DFT results

silicon tetrachloride (I-42m) was studied in rVV10, where its atomic volume equals 27.0 Å3/atom. Within r²SCAN+rVV10, Ga4Sc3HfSb4 (I4mm) is found to have an atomic volume of 21.6 Å3/atom. Sn2Ti5Zr (I4/mmm) was studied in HSE06, where its atomic volume equals 18.6 Å3/atom. Within SevenNet-0 (machine-learned potential), VTiC2 (R3m) is found to have an atomic volume of 9.7 Å3/atom. Nb2TiPtS8 (P3m1) (ε_biax = +2.4% in the (0001) plane) was studied in rVV10, where its atomic volume equals 20.5 Å3/atom. Within PBEsol, Cd3MgTe4 (R3m) is found to have an atomic volume of 34.0 Å3/atom. Within rigid-ion Morse (force field), rock-salt barium oxide (ε_biax = +2.4% in the (001) plane) is found to have an atomic volume of 21.7 Å3/atom. As measured, HfRh (Pm-3m) has a volume of 16.80 Å³/atom (diffraction). B2 HfRh was studied in MACE-MPA-0 (machine-learned potential), where its atomic volume equals 17.5 Å3/atom. AlPt2MgSc (I-4m2) was studied in HSE06, where its atomic volume equals 17.9 Å3/atom. AgAuRb2Se2 (C2/m) was studied in PET-OMAD-S (machine-learned potential), where its atomic volume equals 35.3 Å3/atom. In experiments on FeGe (P213), the volume is 12.89 Å³/atom (diffraction). Within r²SCAN, hexagonal iron germanide is found to have an atomic volume of 14.8 Å3/atom. Within mBEEF, Hg2Cd2BeTe5 (P1) is found to have an atomic volume of 32.0 Å3/atom. When ZrO2 (Pca21) is measured, the volume is 11.28 Å³/atom (diffraction). Within PBEsol, ZrO2 (Pca21) (remark: doubtful: two programs disagree under PBEsol) is found to have an atomic volume of 11.2 Å3/atom. Within mBEEF, Al2NP (P3m1) (at 4.5 GPa) is found to have an atomic volume of 14.4 Å3/atom. RbCs3Te4 (Pm) was studied in PET-OMAD-S (machine-learned potential), where its atomic volume equals 41.4 Å3/atom. Experimentally, MgTe (P63mc) has a volume of 33.00 Å³/atom (diffraction). Within PBEsol, wurtzite MgTe (P63mc) is found to have an atomic volume of 33.4 Å3/atom.